{"formula": "tantala", "sg": "Pnma", "case": "on the lattice of V2O5", "experiment": "unstrained Ta2O5 (phase not stated): band gap 4.2 eV (300 K)", "xc": "SCAN", "calculated VBM–CBM gap [eV]": 3.72}
{"formula": "HfZr3STe7", "sg": "P3m1", "case": "-1.6% biaxial strain in the (0001) plane", "xc": "optB88-vdW", "calculated VBM–CBM gap [eV]": 0.00}
{"formula": "MgBeSnPbP4", "sg": "Ama2", "xc": "r2SCAN", "calculated VBM–CBM gap [eV]": 0.00}
{"formula": "strontium iron chromium oxide (SrFeCr2O8)", "sg": "P-3m1", "xc": "HSE06", "calculated VBM–CBM gap [eV]": 0.00}
{"formula": "SrHOCl", "sg": "C2/m", "xc": "DD-r²SCANH", "calculated VBM–CBM gap [eV]": 8.33}
{"formula": "magnesium scandium selenide", "sg": "I-4", "experiment": "MgSc2Se4 (Fd-3m): optical gap 2.3 eV (a weak edge, below a stronger one near 2.8 eV, at 295 K, from a Tauc plot of absorption, on a powder)", "xc": "PBEsol", "calculated VBM–CBM gap [eV]": 2.02}
{"formula": "AlGaTa2O8", "sg": "Cm", "xc": "r2SCAN", "calculated VBM–CBM gap [eV]": 4.55}
{"formula": "Ge2SnSeTe2", "sg": "Immm", "xc": "HSE06", "calculated VBM–CBM gap [eV]": 0.29}
{"formula": "SnZnSeTe", "sg": "P63mc", "xc": "AK13", "calculated VBM–CBM gap [eV]": 1.40}
{"formula": "Ag2CdSiSe2Te2", "sg": "C2", "xc": "HSEsol", "calculated VBM–CBM gap [eV]": 1.16}
{"formula": "CBr2O4", "sg": "Pna21", "xc": "GW (G₀W₀@r²SCAN)", "calculated VBM–CBM gap [eV]": 4.21}
{"formula": "Sn3S4Te2", "sg": "P-3m1", "xc": "optB88-vdW", "calculated VBM–CBM gap [eV]": 0.00}
{"formula": "Sb2Se2Te", "sg": "R3m", "xc": "r2SCAN", "calculated VBM–CBM gap [eV]": 0.52}
{"formula": "Ta-Co-Ag compound Ta2CoAg", "sg": "Pmm2", "case": "on the lattice of Mo2CoAg", "xc": "r²SCAN-L", "calculated VBM–CBM gap [eV]": 0.00}
{"formula": "In4B3P7", "sg": "Imm2", "xc": "PBE0", "calculated VBM–CBM gap [eV]": 1.81}
{"formula": "In4SeS3", "sg": "Cm", "xc": "r²SCAN+D3(BJ)", "calculated VBM–CBM gap [eV]": 0.97}
{"formula": "Ge2BiSbSe6", "sg": "Cm", "case": "on the lattice of Ge2BiSbTe6", "xc": "HSE06", "calculated VBM–CBM gap [eV]": 1.56}
{"formula": "gallium dibromide", "sg": "P-3m1", "xc": "rev-vdW-DF2", "calculated VBM–CBM gap [eV]": 0.00}
{"formula": "Cr-Co compound CrCo2", "sg": "Cmcm", "xc": "r²SCAN-L", "calculated VBM–CBM gap [eV]": 0.00}
{"formula": "Cu6V2S4TeSe3", "sg": "Cm", "case": "+0.5% biaxial strain in the (001) plane", "xc": "HSE06", "calculated VBM–CBM gap [eV]": 1.64}
{"formula": "GeAs4S7", "sg": "P-3m1", "xc": "HSE06", "calculated VBM–CBM gap [eV]": 0.88}
{"formula": "Mg-Zr-Pt compound MgZr2Pt9", "sg": "P4/mmm", "xc": "HSE06", "calculated VBM–CBM gap [eV]": 0.00}
{"formula": "arsenic selenide", "sg": "C2/m", "case": "+2% uniaxial strain along [010]", "experiment": "unstrained As2Se3 (amorphous): optical gap 1.7 eV (optical absorption edge)", "xc": "HSE06+D3", "calculated VBM–CBM gap [eV]": 0.97}
{"formula": "Ir-Rh-Zn-Al compound IrRhZnAl", "sg": "P42/mmc", "xc": "AM05", "calculated VBM–CBM gap [eV]": 0.00}
{"formula": "lanthanum scandium phosphide (La5ScP6)", "sg": "C2/m", "xc": "PBEsol", "calculated VBM–CBM gap [eV]": 0.00}
{"formula": "R-phase NiTi", "sg": "P-3", "case": "+1% uniaxial strain along [0001], other dimensions held", "experiment": "unstrained NiTi (phase not stated): band gap 0 eV (metallic, no gap)", "xc": "HSE06", "calculated VBM–CBM gap [eV]": 0.00}
{"formula": "Sr2AgAl", "sg": "P21/m", "xc": "HSE06", "calculated VBM–CBM gap [eV]": 0.00}
{"formula": "Sn4Se3SC4N4F4", "sg": "Pm", "case": "-1.5% biaxial strain in the (001) plane", "xc": "GW (G₀W₀@PBEsol)", "calculated VBM–CBM gap [eV]": 3.85}
{"formula": "hafnium indium gallium nitride (Hf6InGaN)", "sg": "P3m1", "xc": "HSE06", "calculated VBM–CBM gap [eV]": 0.00}
{"formula": "Mo-Pd compound MoPd4", "sg": "I4/m", "case": "+3% biaxial strain in the (001) plane", "xc": "PBEsol", "calculated VBM–CBM gap [eV]": 0.00}
{"formula": "Mg-Ti-Rh-Zn compound MgTiRh4Zn2", "sg": "I-4m2", "xc": "r2SCAN", "calculated VBM–CBM gap [eV]": 0.00}
{"formula": "LaY2RhPd2Al3", "sg": "Amm2", "case": "-1.5% uniaxial strain along [001]", "xc": "r2SCAN", "calculated VBM–CBM gap [eV]": 0.00}